DFT results

BiSbBr₆ (R3) was studied in PET-OMAD-S+D3(BJ) (machine-learned potential), where its cell volume per atom equals 31 Å³/atom.
Within WC, La₄Y₂O₉ (C2/m) is found to have a cell volume per atom of 15 Å³/atom.
ordered InSe₀.₅S₀.₅ (R3m) was studied in rVV10, where its cell volume per atom equals 29 Å³/atom.
ordered AlP₀.₈₇₅Sb₀.₁₂₅ (Cm) was studied in PBE+D3(BJ), where its cell volume per atom equals 21 Å³/atom.
Within LDA, ordered Mg₀.₁Zn₀.₁Cd₀.₈Se (Pm) is found to have a cell volume per atom of 26 Å³/atom.
Measurements on Bi2Te2S (R-3m) find a volume of 32.48 Å³/atom (diffraction). Within MACE-MPA-0+D3(BJ) (machine-learned potential), tetradymite (Bi₂Te₂S) is found to have a cell volume per atom of 31 Å³/atom.
Within LDA, FePtNi2 (Pmmm) is found to have a cell volume per atom of 12 Å³/atom.
HfTa₂C₃ (Immm) was studied in r2SCAN, where its cell volume per atom equals 11 Å³/atom.
As measured, VO (Fm-3m) has a volume of 8.74 Å³/atom (diffraction). Within PET-MAD-S 1.6 (machine-learned potential), rock-salt VO (Fm-3m) is found to have a cell volume per atom of 9 Å³/atom.
TaNb₂Si₉C₁₂ (P31m) was studied in SevenNet-l3i5 (machine-learned potential), where its cell volume per atom equals 11 Å³/atom.
Measurements on VNi3 (I4/mmm) find a volume of 11.14 Å³/atom (diffraction). D022 VNi3 (I4/mmm) was studied in MEAM (force field), where its cell volume per atom equals 12 Å³/atom.
Experimentally, CaSnO3 (Pnma) has a volume of 12.42 Å³/atom (diffraction). Within LDA, orthorhombic CaSnO₃ is found to have a cell volume per atom of 12 Å³/atom.
Within LDA, Si2CGe (Pmn21) is found to have a cell volume per atom of 14 Å³/atom.
When In (I4/mmm) is measured, the volume is 25.49 Å³/atom (diffraction). body-centered tetragonal In was studied in PBE, where its cell volume per atom equals 28 Å³/atom.
Within PET-OMAD-S (machine-learned potential), RuCuAl₄ (I422) is found to have a cell volume per atom of 15 Å³/atom.
In experiments on CuCl (F-43m), the volume is 19.90 Å³/atom (diffraction). zincblende CuCl (F4̄3m) was studied in PET-OMAD-S+D3(BJ) (machine-learned potential), where its cell volume per atom equals 18 Å³/atom.
MgZn3O4 (P-43m) was studied in PBEsol, where its cell volume per atom equals 12 Å³/atom.
Within r2SCAN, ordered Cs₂Sn₀.₅Ge₀.₅I₃.₅Cl₂.₅ (P1) is found to have a cell volume per atom of 40 Å³/atom.
Within PET-OMat-S (machine-learned potential), HfC (Immm) is found to have a cell volume per atom of 13 Å³/atom.
BeBrCl (Ima2) was studied in PBE+D3(BJ), where its cell volume per atom equals 24 Å³/atom.
Measurements on BiOI (P4/nmm) find a volume of 24.16 Å³/atom (diffraction). tetragonal BiOI (P4/nmm) was studied in rev-vdW-DF2, where its cell volume per atom equals 25 Å³/atom.
In the lab, CsAlO2 (Fd-3m) shows a volume of 16.60 Å³/atom (diffraction). Within PBE, CsAlO₂ (Fd3̄m) is found to have a cell volume per atom of 17 Å³/atom.
ordered Cd₀.₂₅Zn₀.₇₅S₀.₇₅Te₀.₂₅ (Pmm2) was studied in PBE, where its cell volume per atom equals 24 Å³/atom.
Measurements on GaS (P63/mmc) find a volume of 21.57 Å³/atom (diffraction). GaS (R3m) was studied in PBE+D3(BJ), where its cell volume per atom equals 21 Å³/atom.